Calculated properties

1. rubidium auride (RbAu) (space group Cmcm): hybrid DFT (HSE06) computed lowest direct bandgap 0.21 eV
2. BaSrCa2Te4 (space group P63/mmc): hybrid DFT (HSE06) computed lowest direct bandgap 3.07 eV
3. silver hexafluorogermanate (Ag2GeF6) (space group P-31m): hybrid DFT (HSE06) computed lowest direct bandgap 3.86 eV
4. Cs2VSbO6 (space group P21/m): hybrid DFT (HSE06) computed lowest direct bandgap 4.44 eV
5. NaCuZrSe3 (space group Pnma): hybrid DFT (HSE06) computed lowest direct bandgap 1.13 eV, calculated density 5.05 g/cm³, signed distance to the hull of all other phases (positive above) -30 meV/atom [measured: optical gap 1.0 eV (at an unstated temperature, by diffuse reflectance, on a powder)]
6. Te7O12F4 (space group P1): hybrid DFT (HSE06) computed lowest direct bandgap 4.57 eV, computed fundamental gap including spin–orbit effects 4.26 eV
7. KIrTe2 (space group P-3m1): hybrid DFT (HSE06) computed lowest direct bandgap 1.86 eV
8. Li2Cd3SiAs4 (space group C2): hybrid DFT (HSE06) computed lowest direct bandgap 0.91 eV
9. Ba2ZnMoO6 (space group Fm-3m): hybrid DFT (HSE06) computed lowest direct bandgap 3.79 eV, calculated density 6.65 g/cm³, signed distance to the hull of all other phases (positive above) 13 meV/atom
10. IrAsSe (space group P213): hybrid DFT (HSE06) computed lowest direct bandgap 2.53 eV
11. TlSe-type KInS2 (space group I4/mcm): hybrid DFT (HSE06) computed lowest direct bandgap 3.30 eV
12. CsLi2BAs2 (space group I4/mmm): hybrid DFT (HSE06) computed lowest direct bandgap 2.28 eV
13. Na6OSe2 (space group I4/mmm): HSE06+D3 computed lowest direct bandgap 2.84 eV, calculated density 2.99 g/cm³, signed distance to the hull of all other phases (positive above) 42 meV/atom
14. trigonal cesium antimony chloride (space group P-3m1): hybrid DFT (HSE06) computed lowest direct bandgap 2.99 eV [measured: Cs3Sb2Cl9 (orthorhombic beta phase, Pnma): optical gap 2.98 eV (UV-vis diffuse reflectance)]
15. Tb3CuGeO7 (space group P63): r2SCANh (remark: 4f levels left out) computed lowest direct bandgap 3.23 eV
16. Na2Cd3O4 (space group Cm): hybrid DFT (HSE06) computed lowest direct bandgap 1.58 eV, calculated density 5.18 g/cm³, signed distance to the hull of all other phases (positive above) 57 meV/atom
17. alpha-tungsten(VI) oxide (space group P4/nmm): hybrid DFT (HSE06) computed lowest direct bandgap 1.76 eV, calculated density 6.94 g/cm³, signed distance to the hull of all other phases (positive above) 8 meV/atom [measured: WO3 (P21/c): smallest direct gap 3.5 eV (direct optical gap, photoelectrochemical), density 7.16 g/cm³ (specific gravity)]
18. W2MoTe2Se4 (space group Amm2): hybrid DFT (HSE06) computed lowest direct bandgap 1.80 eV
19. SiHBr (space group Pnma): hybrid DFT (HSE06) computed lowest direct bandgap 3.19 eV
20. niobium oxytrichloride (NbOCl3) (space group P-421m): r2SCAN+rVV10 computed lowest direct bandgap 3.22 eV
21. CsGaO2 (space group Cmc21): DFT (r2SCAN) computed lowest direct bandgap 2.92 eV
22. Na3BN2 (space group C2/m): hybrid DFT (HSE06) computed lowest direct bandgap 3.06 eV
23. silver diphosphide (AgP2) (space group P21/c): hybrid DFT (HSE06) computed lowest direct bandgap 1.36 eV, calculated density 4.94 g/cm³, signed distance to the hull of all other phases (positive above) 0 meV/atom [measured: density 5.01 g/cm³]
24. NaInTe2 (space group I-42d): DFT (r2SCAN) computed lowest direct bandgap 1.78 eV
25. Cs2LiTlF6 (space group Fm-3m): hybrid DFT (HSE06) computed lowest direct bandgap 5.45 eV
26. BaAu2O2 (space group I41/amd): hybrid DFT (HSE06) computed lowest direct bandgap 2.63 eV
27. MgIn2S4 (space group I-4): hybrid DFT (HSE06) computed lowest direct bandgap 3.03 eV
28. CaBeB2O5 (space group C2): hybrid DFT (HSE06) computed lowest direct bandgap 7.31 eV
29. K2AgIn3Se6 (space group C2/c): hybrid DFT (HSE06) computed lowest direct bandgap 2.10 eV
30. Li2CdSe2 (space group P-4m2): hybrid DFT (HSE06) computed lowest direct bandgap 2.50 eV
31. Sr2ZnTeO6 (space group C2/m): hybrid DFT (HSE06) computed lowest direct bandgap 3.60 eV, calculated density 6.13 g/cm³, signed distance to the hull of all other phases (positive above) 25 meV/atom [measured: band gap 4.14 eV (powder, 298 K, diffuse reflectance)]
32. wolframite-type zinc molybdate: hybrid DFT (HSE06) computed lowest direct bandgap 3.55 eV [measured: band gap 3.22 eV (wolframite)]